DFT results

* N2 Ta1 W1 in P6̄m2, -0.75% (101̄0) biaxial strain: PBEsol density of states within about 0.2 eV of the Fermi level 0.400 states/eV per atom, mean Fermi velocity 5.780 10⁵ m/s, energy relative to the unstrained cell 3.109 meV/atom, mean in-plane stress, positive in tension -6.204 GPa
* CoCu in P63/mmc, +1.5% biaxial strain in the (0001) plane, other dimensions held: revTPSS density of states within about 0.2 eV of the Fermi level 0.730 states/eV per atom, mean Fermi velocity 4.038 10⁵ m/s, spin polarisation near the Fermi level -56.21 %, largest spin moment on one atom 1.647 μB
* Hf1 Mo1 N2 in Pmmn: PBE+rVV10L density of states within about 0.2 eV of the Fermi level 0.157 states/eV per atom
* Mn3 Ni3 P2 Sb1 in P6̄, +2.4% (0001) biaxial strain: PBE density of states within about 0.2 eV of the Fermi level 0.754 states/eV per atom, spin polarisation near the Fermi level -51.24 %, largest spin moment on one atom 2.403 μB, energy relative to the unstrained cell 9.063 meV/atom, mean in-plane stress, positive in tension 4.397 GPa
* As2 Au1 Co1 Si2 in R3m: PBEsol density of states within about 0.2 eV of the Fermi level 0.588 states/eV per atom
* Ni1 Si2 Ti1 in P4/mmm, [001] axis strained by +2.4%, remaining dimensions unchanged: PBEsol density of states within about 0.2 eV of the Fermi level 0.502 states/eV per atom, mean Fermi velocity 4.140 10⁵ m/s, energy relative to the unstrained cell 5.464 meV/atom, uniaxial stress, positive in tension 6.397 GPa
* Hf1 N3 V1 Zr1 in Imm2, +1% (001) biaxial strain: PBE density of states within about 0.2 eV of the Fermi level 0.420 states/eV per atom, spin polarisation near the Fermi level 24.09 %, largest spin moment on one atom 1.464 μB
* C1 Nb2 Si1 in Pmmn, at a pressure of 12 GPa: LDA (VWN) density of states within about 0.2 eV of the Fermi level 0.573 states/eV per atom
* C2 Hf4 N3 Zr1 in Imm2, +3% (001) biaxial strain: RPBE density of states within about 0.2 eV of the Fermi level 0.247 states/eV per atom
* Ni2InSb in Pmn21, -3% uniaxial strain along [010]: PBE density of states within about 0.2 eV of the Fermi level 0.327 states/eV per atom
* CuTlO2 in P63/mmc: MS2 (remark: doubtful) density of states within about 0.2 eV of the Fermi level 0.262 states/eV per atom
* Ge1 V5 W3 in Fmm2: WC density of states within about 0.2 eV of the Fermi level 1.034 states/eV per atom
* B2 Hf1 Sc1 in Pmc2₁: PBEsol density of states within about 0.2 eV of the Fermi level 0.661 states/eV per atom
* C2 Hf1 Ta1 in P4/mmm: PBE density of states within about 0.2 eV of the Fermi level 0.272 states/eV per atom, mean Fermi velocity 7.960 10⁵ m/s, shear modulus (Hill average) 206.2 GPa, Young's modulus (Hill average) 497.6 GPa, elastic constant C11 545.1 GPa, elastic constant C12 183.1 GPa; vs experiment: C2 Hf1 Ta1 (alloy, Fm-3m): Young's modulus = 559.3 GPa
* rutile NbO₂: PBEsol density of states within about 0.2 eV of the Fermi level 0.493 states/eV per atom
* ordered Sn₀.₃Si₀.₇ in R3m, uniaxially strained by +2% along [112̄0]: PBEsol density of states within about 0.2 eV of the Fermi level 0.062 states/eV per atom, energy relative to the unstrained cell 2.796 meV/atom, uniaxial stress, positive in tension 1.912 GPa